Computed values

* fluorite-type SiO2 (Fm-3m): MACE-MPA-0 (machine-learned potential) energy per atom referenced to the P43212 structure 1159 meV per atom
* ordered In0.5Al0.5N (#156), under uniaxial strain of +3% in the [0001] direction: PET-MAD-S 1.6 (machine-learned potential) E_strained − E_unstrained 10.99 meV per atom, stress along the uniaxial loading direction (positive for tension) 9.215 GPa
* SnHfSr2O6 (#225), pressure: 6 GPa: DFT (PBE) wavenumber of the lowest-lying optical phonon at the Brillouin zone centre (negative if imaginary) -174.3 cm-1
* B2 RhAl (Pm-3m), at 7.5 GPa: DFT (PBEsol) DOS near E_F (about ±0.2 eV) 0.245 states/eV per atom, mean carrier speed at the Fermi energy 6.032 10⁵ m/s, melting point 3003 K [expt.: RhAl (Pm-3m) at ambient pressure: melting point 2333 K (phase-diagram study by thermal analysis)]
* AgGaOS (P3m1): DFT (PBEsol) DOS near E_F (about ±0.2 eV) 0.388 states/eV per atom, mean carrier speed at the Fermi energy 2.569 10⁵ m/s
* AlSc3O6 (#146): mBJ (remark: doubtful) effective mass of electrons 3.04 m₀
* beta-Si3N4 (#176): WC (remark: without LO-TO splitting) highest phonon wavenumber at q = 0 (without LO–TO splitting) 1040 cm-1 [expt.: highest zone-centre phonon 1047 cm⁻¹ (Raman)]
* ZnSnO2 (P4mm): PBE+D3(BJ)+U wavenumber of the lowest-lying optical phonon at the Brillouin zone centre (negative if imaginary) 151.1 cm-1, ε_∞ (isotropic average) 5.705, long-wavelength refractive index n_∞ averaged over polarisation directions 2.389
* ZrW3C4 (R-3m), on the lattice of ZrNb3C4: r2SCAN meta-GGA DOS near E_F (about ±0.2 eV) 0.445 states/eV per atom
* GeSb2Se2Te2, sheet, +0.75% uniaxial strain along a shortest lattice vector: DFT (PBEsol) (remark: doubtful) valence band maximum below the vacuum level 5.65 eV
* Ta2VSi3C6 (P3m1): PET-OMAD-S (machine-learned potential) volume per atom 11.7 Å3/atom
* HfNiO3 (#161), lattice fixed to that of NiTiO3: revPBE computed electronic band gap 1.45 eV
* Mg2TiSiO6 (R3), +1% uniaxial strain along [0001]: MACE-MPA-0 (machine-learned potential) (remark: without LO-TO splitting) highest phonon wavenumber at q = 0 (without LO–TO splitting) 717 cm-1
* BaHfInSi2 (Cmmm): DFT (PBE) a-axis lattice constant 10.94 Å, cell parameter along the b axis 11.50 Å, c-axis length 3.897 Å, theoretical density 6.594 g/cm^3, average distance from each atom to its closest neighbor 2.778 Å
* GeSi5N8 (I-4), +3% biaxial strain in the (001) plane: GFN1-xTB (tight binding) volume per atom 11.0 Å3/atom
* Au2S3 (#43): DFT (PBE) (remark: doubtful) formation energy per atom 0.07 eV atom⁻¹
* Ti3SrBa2O9 (#65): DFT (PBEsol) effective mass of electrons 0.56 m₀
* α-MnS (#225), biaxially strained by +2.4% in the (001) plane: revPBE (remark: not the ground state) DOS near E_F (about ±0.2 eV) 0.440 states/eV per atom, mean carrier speed at the Fermi energy 5.009 10⁵ m/s, spin polarisation near the Fermi level 10.51 %, maximum site-projected spin moment 4.248 Bohr magnetons [expt.: unstrained MnS (α, Fm-3m): ordered moment 5 μB (for Mn, low temperature, neutron diffraction)]
* LiCuO (I4/mmm): SevenNet-l3i5 (machine-learned potential) volume per atom 11.7 Å3/atom [expt.: volume 11.50 Å³/atom (diffraction)]
* GaIn2As3 (#44): PET-OMAD-S+D3(BJ) (machine-learned potential) wavenumber of the lowest-lying optical phonon at the Brillouin zone centre (negative if imaginary) 47.11 cm-1
* AlB2N3 (Amm2): rev-vdW-DF2 (remark: doubtful) harmonic average of the effective mass of holes over crystal directions 1.085 m₀
* NbTa2VC4 (#25), [100] axis strained by -2.25%, remaining dimensions unchanged: PET-OMAD-S (machine-learned potential) E_strained − E_unstrained 8.440 meV per atom, stress along the uniaxial loading direction (positive for tension) -11.80 GPa
* NbGe2 (#139): DFT (PBEsol) volume per atom 16.0 Å3/atom
* hcp Re (P63/mmc): DFT (PBEsol) wavenumber of the lowest-lying optical phonon at the Brillouin zone centre (negative if imaginary) 95.82 cm-1
* AgNbZrLi (#25): DFT (PBE) wavenumber of the lowest-lying optical phonon at the Brillouin zone centre (negative if imaginary) 28.21 cm-1
* gamma-GeTe (Pnma): r2SCAN+rVV10 (remark: doubtful: it includes the strain energy of another functional's geometry) relative energy (rocksalt phase = 0) -4.93 meV per atom
* C15b Laves phase SnCu4Mg, [110] axis strained by +1.5%, remaining dimensions unchanged: DFT (PBE) average distance from each atom to its closest neighbor 2.644 Å, shortest Cu–X distance (X in the first shell) 2.493 Å, largest Cu–ligand distance in the first coordination shell 2.558 Å
* MoReS2Te2 (#156), under biaxial strain of +2% in the (0001) plane, other dimensions fixed: optB88-vdW DOS near E_F (about ±0.2 eV) 0.656 states/eV per atom, E_strained − E_unstrained 6.583 meV per atom, half-trace of the in-plane stress tensor (compression negative) 2.254 GPa
* HfZrS2Se2 (P-3m1), +3% uniaxial strain along [1-100]: PBE+D3(BJ) wavenumber of the lowest-lying optical phonon at the Brillouin zone centre (negative if imaginary) 27.84 cm-1
* AgMo4 (#69): EAM (force field) (remark: without LO-TO splitting) highest phonon wavenumber at q = 0 (without LO–TO splitting) 275 cm-1
* Sn2AgIrHf2 (#160): HSE06@PBE computed electronic band gap 1.03 eV
* Al2HgSiO6 (#164): rSCAN computed min. direct gap 0.693 eV